Calculated properties

## cubic SrF$_2$
PBE+D3 results
V/N: 16.4 A^3/atom
observed: volume 15.54 Å³/atom (diffraction)

## tetragonal LaOCl (P4/nmm)
r²SCAN+rVV10 results
formation energy: -3.58 eV per atom
observed: formation enthalpy -3.5197 eV/atom (tetragonal, 298 K)

## chalcopyrite ZnSiAs$_2$, on the r2SCAN structure
r²SCAN with independent particles and G0W0's gap results
remark: at long wavelengths
optical refractive index: 3.17
birefringence magnitude: 0.0193
observed: refractive index 3.19 (chalcopyrite, at 10600 nm)

## AuEuSb (P6$_3$/mmc, No. 194)
HSE06 results
a: 4.707 angstrom
length of lattice vector c: 8.623 angstrom
observed: a = 4.669, c = 8.486 Å

## HfRh (Pm-3m)
vdW-DF2 results
formation energy: -0.85 eV per atom
observed: formation enthalpy -192 kJ/mol, or -0.996 eV per atom (give or take 0.023)

## Au$_2$LaGe$_2$ (I4/mmm, No. 139)
optB86b-vdW results
a: 4.467 angstrom
length of lattice vector c: 10.467 angstrom
observed: a = 4.422, c = 10.45 Å (ThCr2Si2-type tetragonal, 300 K, powder XRD)

## B1 HfN
MS2 results
shear modulus (isotropic average): 163 GPa
E (polycrystalline average): 413 GPa
aggregate Poisson's ratio: 0.267
C$_{11}$: 646 GPa
C$_{12}$: 121 GPa
C$_{13}$: 121 GPa
observed: shear modulus 202 GPa (cubic), Young's modulus 498 GPa (rock salt, orientation average from single-crystal elastic constants), Poisson's ratio 0.25 (cubic), C11 679 GPa (rock salt), C12 119 GPa (rock salt)

## Co3Al2Si3O12 (Ia-3d)
PBEsol results
remark: in its own antiferromagnetic order
magnetization M: 0.00 μB per atom

## AlCe$_3$ (P6$_3$/mmc, No. 194)
HSEsol results
a: 7.056 angstrom
length of lattice vector c: 5.376 angstrom
observed: a = 7.04, c = 5.451 Å (α, hexagonal)

## chalcopyrite AlCuS$_2$
B3LYP results
V/N: 19.4 A^3/atom
observed: volume 18.57 Å³/atom (diffraction)

## Cd$_{12}$Ge$_{17}$B$_8$O$_{58}$ (P$\bar{4}$, No. 81)
r²SCAN+D3 results
a: 14.920 angstrom
length of lattice vector c: 4.692 angstrom
observed: a = 14.928, c = 4.697 Å (293 K, diffraction)

## cubic RbBH$_4$ (F$\bar{4}$3m, No. 216)
LAK results
V/N: 13.6 A^3/atom

## Nb$_2$CuTl$_3$Se$_{12}$ (P2$_1$/c, No. 14)
vdW-DF2 results
a: 9.901 angstrom
cell length b: 14.016 angstrom
length of lattice vector c: 17.944 angstrom
crystallographic angle β: 117.01 degrees

## Tl$_2$TeI$_6$ (P2$_1$/c, No. 14), on the r2SCAN+rVV10 structure
CAM-B3LYP results
theoretical E$_g$ (direct): 4.46 eV
observed: optical gap 1.47 eV (optical)

## full-Heusler VRu$_2$Si
revPBE results
remark: in its own antiferromagnetic order
magnetization M: 0.00 μB per atom

## tetragonal CeCoIn5 (P4/mmm)
PBE+D3 results
V/N: 22.4 A^3/atom
observed: volume 22.80 Å³/atom (diffraction)